DFT results

Crystal	Space group	System	Theory	Result	experimental value
cubic diamond (C)	-	-	DFT (r2SCAN)	lattice parameter a 3.563 Å; density 3.527 g/cm³; average nearest-neighbor distance 1.543 Å; minimum first-shell distance around C 1.543 Å; distance from C to its farthest first-shell neighbor 1.543 Å	a = 3.56 Å (diamond), density 3.52 g/cm³ (diamond, CVD)
trigonal Sn₂S₂SeTe	P3m1	-0.5% [0001] uniaxial strain	PBE+D3(BJ)	lattice parameter a 3.800 Å; length of lattice vector c 24.07 Å; density 5.607 g/cm³; average nearest-neighbor distance 2.698 Å; minimum first-shell distance around Sn 2.618 Å; distance from Sn to its farthest first-shell neighbor 2.932 Å	-
trigonal Ga₃InTe₂Se₂	P3m1	+2% isotropic strain within the (0001) plane	PBE+D3(BJ)	lattice parameter a 4.077 Å; length of lattice vector c 16.12 Å; density 5.274 g/cm³; average nearest-neighbor distance 2.593 Å; minimum first-shell distance around Ga 2.453 Å; distance from Ga to its farthest first-shell neighbor 2.682 Å	-
orthorhombic Ga₆NP₅	C222	-	DFT (PBE)	lattice parameter a 5.356 Å; lattice parameter b 15.96 Å; length of lattice vector c 5.352 Å; density 4.262 g/cm³; average nearest-neighbor distance 2.236 Å; minimum first-shell distance around P 2.339 Å	-
monoclinic InGa₄Al₃N₈ (indium gallium aluminum nitride)	Cm	+2% [001] uniaxial strain	DFT (PBE)	lattice parameter a 11.89 Å; lattice parameter b 3.204 Å; length of lattice vector c 11.42 Å; density 5.098 g/cm³; average nearest-neighbor distance 1.951 Å; minimum first-shell distance around Al 1.920 Å	-
tetragonal Pb₂ZrHfO₆ (lead zirconium hafnium oxide)	P4mm	+0.5% isotropic strain within the (001) plane	DFT (PBE)	lattice parameter a 4.176 Å; length of lattice vector c 8.490 Å; density 8.749 g/cm³; average nearest-neighbor distance 2.158 Å; minimum first-shell distance around O 1.982 Å; distance from O to its farthest first-shell neighbor 2.230 Å	-
tetragonal Fe	I4/mmm	+1.6% isotropic strain within the (001) plane	DFT (PBE)	lattice parameter a 2.456 Å; length of lattice vector c 3.640 Å; density 8.447 g/cm³; average nearest-neighbor distance 2.456 Å; minimum first-shell distance around Fe 2.456 Å; distance from Fe to its farthest first-shell neighbor 2.516 Å	unstrained Fe (bc cubic, Im-3m): density 7.86 g/cm³ (293 K)
orthorhombic Sb₂SSeI₂	Pmn2₁	-1% isotropic strain within the (001) plane	PBE+D3(BJ)	lattice parameter a 4.041 Å; lattice parameter b 8.462 Å; length of lattice vector c 10.35 Å; density 5.710 g/cm³; average nearest-neighbor distance 2.768 Å; minimum first-shell distance around I 3.127 Å	-
thortveitite-type In₂Si₂O₇	-	-	DFT (LDA)	lattice parameter a 6.567 Å; lattice parameter b 8.560 Å; length of lattice vector c 4.704 Å; density 5.119 g/cm³; average nearest-neighbor distance 1.716 Å; conventional unit-cell parameter β 102.6 deg	a = 6.626, b = 8.604, c = 4.707 Å (single crystal, 300 K, single-crystal X-ray diffraction, on the paper's own axes), density 5112 kg/m³
W5GeSi9	Fmm2	-0.8% uniaxial strain along [010]	DFT (PBE)	lattice parameter a 4.589 Å; lattice parameter b 22.74 Å; length of lattice vector c 7.918 Å; density 10.01 g/cm³; average nearest-neighbor distance 2.607 Å; minimum first-shell distance around W 2.594 Å	-
Co4GeSi3	P21	+0.5% uniaxial strain along [001]	DFT (PBEsol)	lattice parameter a 6.264 Å; lattice parameter b 4.435 Å; length of lattice vector c 6.332 Å; density 7.412 g/cm³; average nearest-neighbor distance 2.312 Å; minimum first-shell distance around Ge 2.357 Å	-
rhombohedral ordered Ga₀.₅Al₀.₅	R3̄m	-1% isotropic strain within the (0001) plane	DFT (PBEsol)	lattice parameter a 2.908 Å	-
orthorhombic Co-Cu compound CoCu₃	Pmmm	+3% isotropic strain within the (001) plane	DFT (PBEsol)	lattice parameter a 2.528 Å; lattice parameter b 3.707 Å; length of lattice vector c 4.928 Å; density 8.973 g/cm³; average nearest-neighbor distance 2.449 Å; minimum first-shell distance around Cu 2.434 Å	-
orthorhombic Ti-Ta compound TiTa	Cmmm	-	DFT (PBEsol)	lattice parameter a 3.229 Å; lattice parameter b 4.592 Å; length of lattice vector c 4.595 Å; density 11.15 g/cm³; average nearest-neighbor distance 2.807 Å	-
rhombohedral RuIrSi₄ (ruthenium iridium silicide)	R3̄m	-	DFT (PBE)	lattice parameter a 4.030 Å; length of lattice vector c 19.77 Å; density 7.265 g/cm³; average nearest-neighbor distance 2.459 Å; minimum first-shell distance around Si 2.451 Å; distance from Si to its farthest first-shell neighbor 2.491 Å	-
rhombohedral Mn₃CuO₄ (manganese copper oxide)	R3̄m	-	DFT (PBEsol)	lattice parameter a 3.058 Å; length of lattice vector c 29.59 Å; density 6.075 g/cm³; average nearest-neighbor distance 2.114 Å	-